First-principles data

According to PET-OMAD-S (machine-learned potential), MgWSe4 (P2/c) has a volume of 23 Å³ per atom.
According to PET-MAD-S 1.6 (machine-learned potential), CaPb<sub>2</sub>SnTe<sub>4</sub> (calcium lead tin telluride) (P4/mmm) has a volume of 34 Å³ per atom.
At the MACE-MPA-0 (machine-learned potential) level, scheelite zirconium orthogermanate shows a volume of 11 Å³ per atom. Experiment gives it a volume of 10.41 Å³/atom (diffraction).
At the rMS-RPBEl level, intermetallic Mg<sub>3</sub>Y<sub>2</sub>Cu<sub>2</sub> (Cmmm) shows a volume of 23 Å³ per atom.
According to MACE-MPA-0 (machine-learned potential), strontium metaniobate (P-31m) has a volume of 15 Å³ per atom. In the lab, SrNb2O6 (P21/c) shows a volume of 13.18 Å³/atom (diffraction).
At the GGA-PBEsol level, InGa4N4Sb (Imm2) shows a volume of 15 Å³ per atom.
According to PBEsol+U, Zn3NiO4 (Cmmm) (remark: not the ground state) has a volume of 9 Å³ per atom.
At the r²SCAN level, NiSbAs (Pmn2<sub>1</sub>) shows a volume of 19 Å³ per atom.